Calculated properties

We ran GFN1-xTB (tight binding) on ordered Hf0.25Ti0.75O2 in Cm (at 10 GPa) (remark: doubtful) and found that its volume is 10.5 Å³ per atom. We ran PET-MAD-S 1.6 (machine-learned potential) on KWN2F in P4/mmm (remark: without LO-TO splitting) and found that its top optical phonon is 510 cm⁻¹. When CSi3 in P3m1 (+1.2% uniaxial strain along [0001]) is calculated with DFT (PBE) (remark: doubtful), the energy relative to the unstrained cell is 1.940 meV/atom. When Pb2ZrTiO6 in P4mm is calculated with PBE0, the calculated band gap is 3.67 eV. We ran PBE+D3(BJ) on ordered Ge1.5Si1.5N4 in Pm (+1.2% biaxial strain in the (100) plane) and found that its mean electron mass is 0.38 electron masses. We ran DFT (PBEsol) on LiVF3 in R-3 (-1% biaxial strain in the (0001) plane) (remark: doubtful) and found that its mean electron mass is 4.84 electron masses. We ran DFT (PBE) on In3Al2As3Sb2 in R3m and found that its volume is 29.8 Å³ per atom. When RbOH in P21/m is calculated with B3LYP, the calculated smallest direct gap is 4.933 eV. We ran MACE-MPA-0 (machine-learned potential) on Zn3SSeTe in Imm2 and found that its volume is 24.4 Å³ per atom. When Mn6IrPt in P-6m2 is calculated with PET-OMat-S (machine-learned potential), the volume is 11.7 Å³ per atom. When a two-dimensional (2D) nanosheet of Sc2C2IBr is calculated with DFT (PBE), the mean distance to the nearest neighbour is 2.113 Å, the height between the outermost atoms is 6.386 Å, the lattice constant a is 3.656 Å, the lattice constant b is 6.870 Å and the mean distance from the Sc site to its first shell of neighbours is 2.393 Å. We ran PET-MAD-S 1.6 (machine-learned potential) on Hf3Ge2 in P4/mbm (+1.2% uniaxial strain along [110]) and found that its energy relative to the unstrained cell is 1.045 meV/atom and its uniaxial stress, positive in tension is 1.535 GPa. We ran DFT (PBE) on Al4Sb3Bi in P-4m2 (on the lattice of Ga4Sb3Bi) and found that its shear modulus (Hill average) is 27.31 GPa, its Young's modulus (Hill average) is 68.68 GPa, its elastic constant C11 is 88.45 GPa, its elastic constant C12 is 19.06 GPa and its elastic constant C13 is 34.78 GPa. When Ni3Mn in Pm-3m (on the lattice of Be3Mn) is calculated with DFT (PBEsol), the lowest optical phonon at the zone centre (negative if imaginary) is 322.5 cm⁻¹. When α-WB (-3% uniaxial strain along [110], other dimensions held) is calculated with DFT (r2SCAN) (remark: doubtful: the average over energy may be far from the value at the Fermi level itself, and can even change the other way), the density of states within about 0.2 eV of the Fermi level is 0.276 states/eV per atom. When ordered Ge0.25Si0.75O2 in Fmm2 (at 12 GPa) is calculated with DFT (r2SCAN), the lattice constant a is 5.279 Å, the lattice constant b is 12.32 Å, the lattice constant c is 12.38 Å, the density is 2.349 g/cm³, the mean distance to the nearest neighbour is 1.576 Å and the shortest distance from Si to its first shell of neighbours is 1.556 Å. When AlN in F-43m (-0.75% uniaxial strain along [111]) is calculated with DFT (PBE) (remark: without LO-TO splitting), the top optical phonon is 652 cm⁻¹. Experiment gives AlN (F-43m) a highest zone-centre phonon of 646 cm⁻¹ (film, infrared spectroscopic ellipsometry). We ran r²SCAN+rVV10 on Ga2S2Se in P-3m1 (on the lattice of Sc2S2Se) and found that its density of states within about 0.2 eV of the Fermi level is 0.348 states/eV per atom. When Ti2CoNiSi2 in Amm2 (+3% biaxial strain in the (010) plane) is calculated with DFT (PBEsol), the longest distance from Co to its first shell of neighbours is 2.989 Å and the strain normal to the (010) plane is -2.313 %. We ran vdW-DF-C09 on InB7P5As3 in Cm and found that its volume is 14.2 Å³ per atom. When Sr2ZrTiO6 in Pmm2 (at 8 GPa) is calculated with PET-OMat-S (machine-learned potential), the volume is 12.9 Å³ per atom. When Ta2Ti3CN4 in Cm is calculated with PET-MAD-S 1.6 (machine-learned potential), the bulk modulus is 250 GPa. We ran CHGNet 0.3.0 (machine-learned potential) on PdAu3 in P-6m2 and found that its shear modulus (Hill average) is 7.16 GPa, its Young's modulus (Hill average) is 21.05 GPa, its elastic constant C11 is 132.1 GPa, its elastic constant C12 is 119.8 GPa, its elastic constant C13 is 105.9 GPa and its elastic constant C33 is 131.7 GPa. We ran DFT (PBE) on CsCl-type ZrCu and found that its elastic constant C44 is 46.95 GPa.